First-principles data

crystal & space group & case & functional & result & observed \\
\hline
Li₂Na₂TeSe₃ & P3m1 & external pressure of 0.5 GPa & PET-OMat-S (machine-learned potential) & V/N 23.9 A^3/atom & - \\
2H-Ge & - & - & AM05 & bulk modulus B 65 GPa & Ge (diamond cubic, Fd-3m): bulk modulus 77 GPa \\
VTa₃O₁₀ & Pm & - & GGA-PBEsol & harmonic mean of the directional hole effective masses 2.938 mₑ & - \\
Ga₆N₅P & Cm & biaxial ε∥ = +1%, (001) plane & GGA-PBE & V/N 13.3 A^3/atom & - \\
MoSe₂ & - & nanosheet & r²SCAN & electron affinity 3.85 eV & - \\
WMoN2 & Pmm2 & - & MACE-MPA-0 (machine-learned potential) & isotropic shear modulus μ (Hill approximation) 210.1 GPa; Young's modulus (Voigt–Reuss–Hill average) 543.6 GPa & - \\
Al₃GaIn₂N₆ & Cm & biaxial ε∥ = -0.75%, (001) plane & HSE06@PBE & computed minimum vertical band gap 2.905 eV & - \\
GaBaGeH & P3m1 & biaxial ε∥ = +4.5%, (112̄0) plane & r²SCAN & lowest q = 0 optical phonon frequency ν_opt (minus sign if imaginary) 82.02 1/cm & - \\
NbHfSnPbO₆ & F4̄3m & - & MACE-MPA-0 (machine-learned potential) & enthalpy of formation -2.32 eV atom⁻¹ & - \\
PbTiO4 & Cmmm & - & HSE06 & computed band-gap energy 2.35 eV & - \\
TaAg & Cmmm & on the lattice of WAg & GGA-PBE & average distance from each atom to its closest neighbor 2.705 Å; avg. NN distance at the Ta site (14 neighbors) 2.994 Å & - \\
LiNaS₂ & P3m1 & biaxially strained by +1.5% in the (0001) plane, cell otherwise fixed & GGA-PBEsol & average distance from each atom to its closest neighbor 2.464 Å; shortest Li–X distance (X in the first shell) 2.686 Å; longest center-to-vertex distance in the Li coordination polyhedron 2.786 Å & - \\